Simulation summary

Compound	Symmetry	System	Theory	Remark	Net magnetic moment [μB per atom]	expt.
CrLaGe3	#194	AFM, alternating (0001) planes	PBEsol	-	0.00	CrLaGe3 (hexagonal, P63/mmc): saturation moment per atom 0.25 μB
PdCo3	#187	-	vdW-DF2	-	1.33	-
FeZnRbF6	#74	-	PBE+U	-	0.00	-
AgTi	#221	constrained to the MgAg lattice	LDA (VWN)	-	0.46	-
Mn8CoCd3O16	#21	-	PBE+U	-	0.11	-
InNiFeLa2	#55	-	PBE	-	0.00	-
Ni2PtFe	#51	-	PBE	-	1.18	-
PtNi	#166	constrained to the NiCu lattice	r2SCAN	-	0.46	unstrained Ni0.5Pt0.5 (alloy, Fm-3m): saturation moment per atom 0.22 μB (average moment per atom)
Ba2RuSnO6	P4/mmm	+2% uniaxial strain along [100]	HSE06	-	0.20	-
BaV2Ta2O9	Cmc21	-	PBE+U	-	0.29	-
BiCoTi	#216	constrained to the ZrCoBi lattice	rSCAN	-	0.00	-
BaPbCrNbO6	F-43m	-	PBE0	-	0.30	-
Cr2Cl5	#15	-	r2SCAN	-	1.00	-
ordered CrSe0.5Te0.5	#38	-	r2SCAN	-	0.00	-
VNb4S8	#194	-	PBEsol	-	0.12	-
CrMoSr2O6	#123	(001)-plane biaxial strain: +2%	PBE	not the ground state	0.23	-
MnNi2Si	Fm-3m	-	PBE	-	0.96	-
Ni2Co3Pd5	#65	-	PBE	-	0.90	-
Co3Ti3Ge2Si	#174	-	PBE	-	0.06	-
Ni9Fe2Mn	#65	-	PBEsol	-	1.20	-
RuHfSr2O6	#12	-	HSE06	-	0.20	-
Fe2BiTiO6	#146	-	PBE	-	0.01	-
MnLiPO4	#82	-	mBJ	-	0.71	-
CrFePtPd	Pmm2	-	r2SCAN	-	0.00	-
FeMnP	#129	-	PBE	-	0.00	-
Ni	-	-	PW91	-	0.60	saturation moment per atom 0.605 μB
L12 Ni3Pt	Pm-3m	-	WC	-	0.57	saturation moment per atom 0.38 μB (Cu3Au type (L1_2), ordered, annealed, ordered; extrapolated to 0 K)
VHfN2	#123	-	r2SCAN	doubtful	0.51	-
SnCuNiCo	#11	-	PBE	-	0.32	-
Sr3Ru2SnO9	Cmmm	+0.75% biaxial strain in the (001) plane	PBEsol	-	0.26	-
VMoS4	#164	+1% uniaxial deformation along [1-100]	LDA	-	0.08	-
Ni3Pt3Fe2	#115	-	PBEsol	-	1.20	-